Q: What does SevenNet-l3i5 (machine-learned potential) give for Ruddlesden–Popper Nb2SrLi2O7 (I4/mmm)?
A: The formation energy is -2.6 eV per atom.

Q: What does MS2 give for a nanosheet of cadmium dichloride (bilayer, 0° twist, Cl atop Cl)?
A: The ionization energy is 8.3 eV.

Task: estimate the DFT (PBE) result for intermetallic AgIn (C2/m) (remark: doubtful: it includes the strain energy of another functional's geometry).
Answer: formation energy 0.0 eV per atom

Task: estimate the revPBE+D3(BJ) result for a nanosheet of diantimony triselenide (180°-twisted bilayer, Se-on-Se stacking).
Answer: ionization energy 5.1 eV

Q: What does DFT (LDA) give for a nanosheet of platinum disulphide (bilayer, 180° twist, S above subsurface S) (remark: doubtful)?
A: The ionization energy is 5.9 eV.

Q: What does DFT (LDA) give for a nanosheet of platinum telluride PtTe (180°-twisted bilayer, Te-on-Te stacking)?
A: The density of states within about 0.2 eV of the Fermi level is 0.478 states/eV per atom and the binding energy of the two layers is 0.441 J/m².

Task: estimate the DFT (PBEsol) result for a nanosheet of molybdenum(IV) telluride (bilayer, 180° twist, Te above a hollow site).
Answer: calculated smallest direct gap 1.163 eV

Q: What does PET-MAD-S 1.6 (machine-learned potential) give for BaFCl (P4/nmm)?
A: The volume is 23 Å³ per atom.
Experimentally, it has a volume of 23.56 Å³/atom (diffraction).

Task: estimate the SCAN result for the lithium silver fluoride LiAgF (P2/m) ((1+1) SL) (remark: doubtful: it includes the strain energy of another functional's geometry).
Answer: formation energy -1.7 eV per atom

Task: estimate the MACE-MPA-0 (machine-learned potential) result for Al2GaIn3Sb3As3 (Pm) ((2+2) SL).
Answer: bulk modulus 50 GPa

Q: What does RPBE give for a nanosheet of tungsten(IV) sulfide?
A: The ionization energy is 5.6 eV.

Q: What does LDA (VWN) give for SnMoNi6 (P21/m) (2 + 2 superlattice)?
A: The density of states within about 0.4 eV of the Fermi level is 0.790 states/eV per atom.

Q: What does MACE-MPA-0 (machine-learned potential) give for intermetallic La6LuSc (Pmm2) ((1+1) SL)?
A: The volume is 34 Å³ per atom.

Q: What does hybrid DFT (HSE06) give for a nanosheet of indium(II) selenide (180°-twisted bilayer, Se-on-Se stacking)?
A: The electron affinity is 4.2 eV.

Task: estimate the GLLB-SC result for a nanosheet of WSSe (bilayer, 180° twist, Se above a hollow site).
Answer: calculated band gap 1.5 eV

Task: estimate the GFN1-xTB (tight binding) result for ordered W0.5Mo0.5SeS (P-6m2) ((2+2) SL) (remark: doubtful: it relaxed to a cell whose proportions differ from the given one's by over 8%).
Answer: hole mass (harmonic mean over directions) 1.087 m_e, shear modulus (Hill average) 33.08 GPa, Young's modulus (Hill average) 82.78 GPa, elastic constant C11 166.1 GPa, elastic constant C12 30.84 GPa and elastic constant C13 10.70 GPa

Task: estimate the revPBE result for L12 FeNi3.
Answer: calculated band gap 0.0 eV

Task: estimate the PET-OMat-S (machine-learned potential) result for intermetallic CoPt2Ni (Pmmm).
Answer: elastic Debye temperature 341.6 K

Q: What does DFT (PBEsol) give for ordered Sn0.25Ge0.75Se0.5S0.5 (Pm) ((1+1) SL)?
A: The volume is 22 Å³ per atom.

Task: estimate the DFT (LDA) result for the bismuth ruthenium oxide BiRuO3 (R3c) (remark: doubtful).
Answer: density of states within about 0.4 eV of the Fermi level 0.566 states/eV per atom

Q: What does rev-vdW-DF2 give for a sheet of SnBiSbTe4 (two layers, parallel, Te over a deeper Te) (remark: doubtful)?
A: The electron affinity is 4.5 eV.

Q: What does r²SCAN+D4 give for GaAlBiSb (P3m1) (2 + 2 superlattice)?
A: The density of states within about 0.4 eV of the Fermi level is 0.032 states/eV per atom.

Q: What does DFT (PBE) give for Hf4CN (I-4m2) (remark: doubtful: it includes the strain energy of another functional's geometry)?
A: The formation energy is -0.9 eV per atom.

Task: estimate the DFT (PBE) result for the cerium copper zinc phosphide CeCuZnP2 (P3m1).
Answer: volume 19 Å³ per atom